At the GGA-PBEsol level, monoclinic Cr2 N5 Ti3(100) surface (C2/m) (12.8 Å film) shows a work function of 3.66 eV.

At the GGA-PBEsol level, a (11-20)-oriented film of Se1 V1 (about 7 Å thick, with P for the outermost Se) shows a density of states within about 0.4 eV of the Fermi level of 1.103 states/eV per atom, a spin polarisation near the Fermi level of 49.38 % and a largest spin moment on one atom of 1.379 μB.

At the GGA-PBE level, neutral Va_As (site 2 of 3) in rhombohedral As3 In4 P1 (R3m) (32-atom cell, from the pure elements) shows a formation energy of 2.26 eV.

When TiN (Fm-3m) is measured, the formation enthalpy is -334 kJ/mol. At the PBE+rVV10L level, rock-salt TiN (Fm-3m) (remark: doubtful: it includes the strain energy of another functional's geometry) shows a formation energy of -1.83 eV/atom.

According to GGA-PBE, Na_Zr in monoclinic Si4 Ti3 Zr1 (Pm) (under -2.4% of biaxial strain in the (100) plane (on the ordered crystal's own axes), 1 in 4) has a substitution energy of 3.45 eV.

At the RPBE level, monoclinic Hf2 Mo1 O10 W1 (Cm) shows a volume of 14.3 Å³/atom.

In experiments on bulk Ag2GeS3 (Cmc21), the band gap is 2.04 eV (powder, UV-vis diffuse reflectance). According to HSE06, the (010) surface of Ag2GeS3 (Cmc21) (10.4 Å film) has a computed band gap of 2.05 eV.

According to LDA, rhombohedral S1 Se1 Ti1 (R3m) (remark: doubtful) has a density of states within about 0.2 eV of the Fermi level of 0.290 states/eV per atom.